Formula  Space group  Case  Theory  Result  lab value
trigonal LuCuP2Se6  #163  -  r²SCAN+rVV10  ρ 5.37 g/cm^3; energy above the convex hull of competing phases 5 meV per atom; cohesive energy per atom 3.82 eV atom⁻¹  -
tetragonal YNi4B4  #86  -  r2SCAN  ΔHf -0.4 eV atom⁻¹  -
tetragonal PbBiO2Br  #123  -  r²SCAN+rVV10  ρ 8.68 g/cm^3; cohesive energy per atom 3.93 eV atom⁻¹  -
matlockite-type BiOI  -  -  r²SCAN+D3  calculated VBM–CBM gap 1.9 eV  band gap 1.83 eV (tetragonal, powder, UV-vis diffuse reflectance)
tetragonal SrPtGeSb2  #107  -  linear response in PBEsol  dimensionless e-ph coupling constant 0.63  -
monoclinic MgMn2Cl6  #12  -  r²SCAN+rVV10  net magnetic moment μ 0.0 μB per atom  -
Rb2CaO2  Ibam  -  r²SCAN+rVV10  average volume per atom 22 Å³ per atom  -
cubic MgOs2Si  #225  -  PBE  average volume per atom 14 Å³ per atom  -
monoclinic Li2Si2O5  #13  -  r2SCAN  average volume per atom 12 Å³ per atom  Li2Si2O5 (Ccc2): volume 11.23 Å³/atom (293 K, diffraction)
rhombohedral Hf3BN  #166  -  r2SCAN  ρ 12.98 g/cm^3; cohesive energy per atom 7.14 eV atom⁻¹; total DOS at the Fermi energy 0.603 per eV per atom  -
orthorhombic VCr2B2  #51  -  r2SCAN  ΔHf -0.5 eV atom⁻¹  -
Y2Ac3Te3  P63/mcm  -  r²SCAN+rVV10  ΔHf -1.1 eV atom⁻¹  -
orthorhombic Bi2TeO6  #64  -  PBE  average volume per atom 14 Å³ per atom  -
MnCuP  P4222  -  r2SCAN  ΔHf -0.4 eV atom⁻¹  -
monoclinic Hf2NbO6Br  #6  -  r²SCAN+rVV10  calculated VBM–CBM gap 1.2 eV  -
Cs2CoO3  Cmcm  -  r²SCAN+U  average volume per atom 22 Å³ per atom  -
trigonal TiCl2  #164  -  HSE06  ΔHf -1.8 eV atom⁻¹  TiCl2 (CdI2 type, P-3m1): formation enthalpy -1.78 eV/atom
hexagonal NaNi2P  #194  -  r2SCAN  ΔHf -0.3 eV atom⁻¹  -
monoclinic KCrSi3O8  #8  -  r2SCAN  maximum local magnetic moment 2.31 μ_B; μ_0M_s 0.00 T; energy gain of the FM state over the most stable alternative spin configuration -103 meV per magnetic atom  -
cubic Cs2MnCl6  #225  -  PBE  ΔHf -1.5 eV atom⁻¹  -
rhombohedral AsOF3  #160  -  r²SCAN+D4  ΔHf -1.9 eV atom⁻¹  -
Li2MnBeP2  P4/nmm  -  HSE06  calculated VBM–CBM gap 1.4 eV  -
tetragonal Th2Si  #140  -  r2SCAN  average volume per atom 27 Å³ per atom  -
YBiTeS2  P3m1  -  r²SCAN+rVV10  ΔHf -1.3 eV atom⁻¹  -
Pb2MnVO6  Cm  -  r²SCAN+U+rVV10  maximum local magnetic moment 3.24 μ_B; μ_0M_s 0.00 T; energy gain of the FM state over the most stable alternative spin configuration -2 meV per magnetic atom  -
rhombohedral PbPtF6  #148  gap: HSE06  the Bethe-Salpeter equation (on r²SCAN's bands)  lowest singlet exciton binding energy from the Bethe–Salpeter equation 2.985 eV; energy offset ΔE of the lowest optically bright exciton from the lowest singlet state 2298 meV; total oscillator strength f_tot of the first bright exciton 0.21 per nm³; first bright exciton's oscillator strength in its most strongly absorbed polarisation 0.3 per nm³; ΔEST 511.4 meV  -
hexagonal SrPd3Al2  #191  -  r2SCAN  ρ 6.91 g/cm^3; cohesive energy per atom 4.40 eV atom⁻¹; total DOS at the Fermi energy 0.22 per eV per atom  -
Ac3HfAs5  P-62m  -  r2SCAN  average volume per atom 27 Å³ per atom  -
RaSnSe2S  Pnma  -  r²SCAN+rVV10  ρ 6.30 g/cm^3; energy above the convex hull of competing phases 30 meV per atom; cohesive energy per atom 3.95 eV atom⁻¹  -
cubic CeMgF6  #225  compare: mixture  PBEsol  GGA-PBEsol atomic volume 17.83 Å³ per atom; E_form at the PBEsol level -3.615 eV atom⁻¹  -
monoclinic CuMnF4  #13  -  r²SCAN+U  average volume per atom 12 Å³ per atom  -
M'-LuTaO4  #13  -  HSE06  calculated minimum direct band gap 6.11 eV  -